First-principles data

## MnCo2Ga3 (P-3m1), double counting: fixed, bands: r2scan, kelvin: 600
r2SCAN+DMFT at 600 K with a fixed double counting, paramagnetic results
DMFT gap in the paramagnetic phase: 0.0 eV
long-lived local magnetic moment (DMFT): 2.01 Bohr magnetons
instantaneous local moment (DFT+DMFT): 2.67 Bohr magnetons

## Ag2CdSSe3Sn (Cm)
r2SCAN+rVV10 results
bulk modulus K: 53 GPa

## 2H-LiTaS2 (P63/mmc)
r²SCAN results
crystallographic density Dx: 6.68 g cm⁻³
formation energy ΔEcp relative to the most competing phases: -48 meV per atom
cohesive energy per atom: 5.28 eV per atom

## CaLaNi2 (Amm2)
r²SCAN results
enthalpy of formation: -0.17 eV per atom

## AlO3V (R-3)
HSE06 results
cell volume per atom: 9.3 Å3/atom

## BPd2 (Pnnm)
r²SCAN results
cell volume per atom: 12.7 Å3/atom
experiment: volume 12.47 Å³/atom (diffraction)

## GeTa (P213)
isotropic Eliashberg theory in r2SCAN results
r2SCAN-based critical temperature within the isotropic Migdal–Eliashberg formalism: 0.0 K

## HfO4V (C2/m)
HSE06 results
remark: the magnetic order is undecided
maximum magnetic moment on an individual atom: 0.72 Bohr magnetons
saturation magnetization: 0.00 T
energy gain of the FM state over the most stable alternative spin configuration: 0.0 meV per magnetic atom

## monoclinic As2Zn
r2SCAN+rVV10 results
crystallographic density Dx: 5.19 g cm⁻³
formation energy ΔEcp relative to the most competing phases: -73 meV per atom
cohesive energy per atom: 2.80 eV per atom
experiment: density 5.08 g/cm³

## BaAgTeF (P4/nmm)
derived from AFQMC on cohesion (with the RPA's size correction) results
correlation contribution to E_coh: 1.42 eV per atom

## NaCl-type HK
r²SCAN results
enthalpy of formation: -0.29 eV per atom
experiment: formation enthalpy -56 kJ/mol (rock salt, 298 K)

## BeTe2Zn (I-42d)
G0W0 with spin-orbit coupling results
calculated energy gap: 2.89 eV